Calculations on MoReP₂Br₂ (P-6m2, no. 187) with PBE+D3(BJ) yield a lattice parameter a of 3.204 Å, a lattice parameter c of 12.08 Å, a ρ of 7.790 g/cm³ and an average nearest-neighbor distance of 2.516 Å.

With PBEsol, we obtain for ordered Ge₀.₁₂₅Si₀.₈₇₅ (R3m, no. 160) (-1.6% (0001) biaxial strain) an out-of-plane strain ε⊥ for the (0001) orientation of 0.737 %.

Calculations on TeGeO₄ (Cmmm, no. 65) with r2SCAN+rVV10 yield an electron effective mass m* of 0.82 m_e.

Calculations on CdBi2O6 (C2/m) with PBEsol yield a heat of formation of -0.9 eV atom⁻¹.

With PBE+D3(BJ), we obtain for Re2SSe3 (P3m1) a density of states N(E) averaged over approximately EF ± 0.2 eV of 0.703 states/eV per atom, a G_VRH of 32.99 GPa, a Hill-averaged Young's modulus of 80.29 GPa, a single-crystal elastic constant C11 of 120.2 GPa, a single-crystal elastic constant C12 of -9.41 GPa and a single-crystal elastic constant C13 of 33.92 GPa.

With PBE+D3(BJ), we obtain for ZrCl₄ (C2/c, no. 15) a heat of formation of -1.9 eV atom⁻¹. In the lab, ZrCl4 (P2/c) shows a formation enthalpy of -982 kJ/mol (298 K).

Calculations on FeMo₂ (P-3m1, no. 164) (P-3m1 chemical order, 42% hetero-pairs) with vdW-DF-cx yield a mean atomic volume of 14 Å³ per atom.

Calculations on B2 CoAl (-1% (001) biaxial strain) with PBE yield a lowest zone-center optical phonon frequency (negative if imaginary) of 333.2 cm⁻¹.

Calculations on BiSc₂F₉ (Cmmm, no. 65) with PBE (remark: doubtful) yield an electron effective mass m* of 0.62 m_e.

With AM05, we obtain for Ti₃NiSi₄ (Pmm2, no. 25) a density of states N(E) averaged over approximately EF ± 0.2 eV of 0.565 states/eV per atom.

Calculations on ZrSi₂O₆ (C222, no. 21) ([001]–[100] shear strain: +4.5%) with PBE (remark: doubtful) yield a direction-averaged hole mass mh (harmonic mean) of 3.402 m_e.

Calculations on La₃In (P6₃/mmc, no. 194) ((10-10) biaxial strain, ε∥ = -3.6%, ε⊥ = 0) with PET-OMat-S (machine-learned potential) yield a strain energy Es of 23.45 meV atom⁻¹ and an average in-plane stress (tensile positive) of -3.500 GPa.

With PBE+D3, we obtain for rutile SnO2 (P42/mnm) a direction-averaged hole mass mh (harmonic mean) of 1.503 m_e.

With MACE-MPA-0+D3(BJ) (machine-learned potential), we obtain for ordered In₀.₅Ga₀.₅S (P-6m2, no. 187) a lowest zone-center optical phonon frequency (negative if imaginary) of 17.10 cm⁻¹.

Calculations on KMgSb (P4/nmm, no. 129) (-1.5% (110) biaxial strain) with LDA (remark: without LO-TO splitting) yield an ω_max(Γ) of 276 cm⁻¹.

With PBEsol, we obtain for ScTlSe₂ (R-3m, no. 166) a heat of formation of -1.2 eV atom⁻¹.

With rev-vdW-DF2, we obtain for WPtSe₂Te₂ (P3m1, no. 156) a heat of formation of -0.1 eV atom⁻¹.

With PBEsol, we obtain for HfZrTi2O8 (C222) (-1% biaxial strain in the (100) plane) a computed Eg (direct) of 2.220 eV.

With PBEsol, we obtain for LaY3O6 (R3) a mean atomic volume of 15 Å³ per atom.

Calculations on 6H-GeC (starting from P63mc structure 1) with PBEsol yield an isotropic aggregate VP of 8.107 km/s, a polycrystalline shear wave velocity of 5.075 km/s and a Debye temperature from elastic constants of 729.2 K.

With HSE06, we obtain for CuAlCr₂Te₆ (R3, no. 146) a net magnetization of 0.5 μB/atom.

With PBEsol, we obtain for NbWCN (P3m1, no. 156) (+1.5% (0001) biaxial strain) a density of states N(E) averaged over approximately EF ± 0.2 eV of 0.160 states/eV per atom, an average Fermi velocity of 3.158 10⁵ m/s, a strain energy Es of 12.14 meV atom⁻¹ and an average in-plane stress (tensile positive) of 11.61 GPa.

With revPBE, we obtain for beta-quartz GeO₂ (P6₂22, no. 180) a mean atomic volume of 17 Å³ per atom. Measurements on GeO2 (P42/mnm) find a volume of 9.26 Å³/atom (diffraction).

Calculations on ordered InP₀.₅As₀.₂₅Sb₀.₂₅ (R3m, no. 160) with PBEsol yield a heat of formation of -0.1 eV atom⁻¹.